Within DFT (PBEsol), ordered TiPtGe0.6Si0.4 (space group R3m, rhombohedral) is found to have a formation energy of -0.93 eV per atom. Within DFT (PBEsol), Cd2Hg2ZnS5 (space group Imm2) is found to have a harmonic mean of the directional hole effective masses of 0.142 m0. O6 Sb2 W1 (space group Aea2, orthorhombic) ((010)-plane biaxial strain: +2%) was studied in DFT (PBEsol), where its harmonic mean of the directional hole effective masses equals 2.073 m0, its energy difference ΔE with respect to the unstrained lattice equals 2.766 meV per atom and its average in-plane stress (σxx + σyy)/2 (tensile > 0) equals 1.491 GPa. Within DFT (PBE), Ag2 F5 Na3 (space group Immm, orthorhombic) is found to have a distance from sodium to the furthest atom in its first coordination sphere of 2.439 Å. B1 Ru6 Si2 (space group P-62m, hexagonal) was studied in SevenNet-0 (machine-learned potential), where its Voigt–Reuss–Hill shear modulus equals 16.85 GPa, its VRH Young's modulus equals 49.24 GPa, its single-crystal elastic constant C11 equals 202.0 GPa, its single-crystal elastic constant C12 equals 199.4 GPa, its single-crystal elastic constant C13 equals 230.0 GPa and its single-crystal elastic constant C33 equals 368.8 GPa. Within DFT (PBEsol), potassium chloropalladite (space group I4/mmm, tetragonal) (remark: doubtful) is found to have a DOS within ~0.2 eV of EF of 0.189 states/eV per atom. Measurements on PbTiO3 (P4mm) find a volume of 12.63 Å³/atom (diffraction). Within PBEsol+U, PbTiO3 (space group Amm2) is found to have an atomic volume of 12.3 Å³ per atom. Within DFT (PBE), C2 Pb1 Si1 (space group I-42d, tetragonal) is found to have an atomic volume of 14.0 Å³ per atom. Ge5 Si9 (space group R3m, rhombohedral) was studied in DFT (PBE), where its harmonic mean of the directional hole effective masses equals 0.150 m0. Within DFT (PBEsol), lanthanum lutetium oxide (space group C2/m, monoclinic) is found to have a harmonic mean of the directional hole effective masses of 2.132 m0. Co3 Fe4 Ni1 (space group P4/mmm, tetragonal) (uniaxial strain ε = +1% along [110]) was studied in WC, where its DOS within ~0.2 eV of EF equals 1.059 states/eV per atom, its spin polarization ratio near the Fermi energy equals -71.54 % and its maximum site-projected spin moment equals 2.783 μ_B. Al2 C3 Ta5 (space group R-3m, rhombohedral) (keeping the Hf5Al2C3 lattice) was studied in DFT (PBE), where its nearest-neighbor distance averaged over all atoms equals 2.413 Å and its mean distance between the Ta site and its first-shell neighbors equals 2.270 Å. Within LAK, ordered Co2Hf0.5Zr0.5Si2 (space group Cmmm, orthorhombic) is found to have a DOS within ~0.2 eV of EF of 0.409 states/eV per atom. 2H-SiC (space group P63mc) (+2% biaxial strain in the (0001) plane) was studied in GFN1-xTB (tight binding), where its energy difference ΔE with respect to the unstrained lattice equals 13.31 meV per atom and its average in-plane stress (σxx + σyy)/2 (tensile > 0) equals 9.138 GPa. Within DFT (PBE), a sheet of CrI3 is found to have a nearest-neighbor distance averaged over all atoms of 2.738 Å, a thickness excluding van der Waals radii of 3.127 Å, a unit-cell parameter a of 7.006 Å and a mean I-site bond distance (CN = 2) of 2.738 Å. Within rev-vdW-DF2, Mo1 Re1 Se4 (space group P-6m2, hexagonal) is found to have a magnetic moment per atom of 0.06 μB/atom. Within GFN1-xTB (tight binding), Bi2 Se1 Te2 (space group R-3m, rhombohedral) is found to have a lowest optical phonon frequency at Γ (imaginary shown as negative) of 41.78 1/cm. Al2 O6 Pb1 Ti1 (space group I-42m, tetragonal) (at p = 5 GPa) was studied in MACE-MPA-0 (machine-learned potential), where its atomic volume equals 10.1 Å³ per atom. Ga3Al4As7 (space group R3m) (R3m order with 14% unlike pairs) was studied in PBE+D3(BJ) (remark: doubtful: it includes the strain energy of another functional's geometry), where its energy measured from that of the R3m ordering with an unlike-pair fraction of 29% equals -0.832 meV per atom. antifluorite magnesium methanide was studied in GW (G0W0@PBE), where its computed smallest valence-to-conduction band gap at the same k-point equals 2.194 eV. N3 Nb1 Ta1 Zr1 (space group C2, monoclinic) was studied in DFT (PBE), where its DOS within ~0.4 eV of EF equals 0.386 states/eV per atom. Within DFT-LDA, ordered In0.5Sc0.5N (space group P3m1, trigonal) (P3m1 site ordering, fraction of unlike pairs = 50%) is found to have a unit-cell parameter a of 3.505 Å, a unit-cell parameter c of 10.78 Å, a density of 5.438 g/cm3 and a nearest-neighbor distance averaged over all atoms of 2.090 Å. NbW4MoC6 (space group P-6m2) (-3% biaxial strain in the (0001) plane) was studied in PET-MAD-S 1.6 (machine-learned potential), where its atomic volume equals 10.2 Å³ per atom. Within HSEsol, potassium hexachlorotellurate(IV) (space group Fm-3m, cubic) (at p = 1 GPa) is found to have a computed band-gap energy of 2.97 eV. Within SevenNet-l3i5 (machine-learned potential), Co1 Rh1 (space group P-6m2, hexagonal) is found to have a single-crystal elastic constant C44 of 67.85 GPa. IrPdSi2 (space group Pmm2) was studied in PET-OMat-S (machine-learned potential), where its formation energy equals -0.50 eV per atom. Within DFT (PBEsol), Sr2HfSnO6 (space group I4/m) (-3% biaxial strain in the (001) plane, other dimensions held) is found to have an energy difference ΔE with respect to the unstrained lattice of 29.84 meV per atom and an average in-plane stress (σxx + σyy)/2 (tensile > 0) of -12.41 GPa. Within DFT (PBEsol), O6 Sn1 Sr2 Ti1 (space group P4/mmm, tetragonal) is found to have a formation energy of -2.75 eV per atom. Hf1 O15 Pb5 V4 (space group Pmm2, orthorhombic) was studied in PBE+U, where its magnetic moment per atom equals 0.00 μB/atom. Within r2SCAN meta-GGA, Al2 As2 In1 Sb1 (space group P3m1, trigonal) is found to have a single-crystal elastic constant C33 of 126.0 GPa, a single-crystal elastic constant C44 of 28.99 GPa, an isotropic Poisson ratio (VRH) of 0.266, a Vickers hardness predicted by an empirical model of 5.048 GPa, a speed of sound (longitudinal, polycrystalline) of 4.792 km s⁻¹ and a transverse sound velocity vt of the polycrystalline aggregate of 2.705 km s⁻¹. Ni3 Pt1 (space group P2/m, monoclinic) (at p = 12 GPa) was studied in revTPSS, where its atomic volume equals 11.3 Å³ per atom. Within r2SCAN meta-GGA, iron diboride (space group Pnma, orthorhombic) ((010)-plane biaxial strain: +1%) is found to have a distance from boron to the furthest atom in its first coordination sphere of 2.239 Å and a (010) out-of-plane strain of -0.402 %.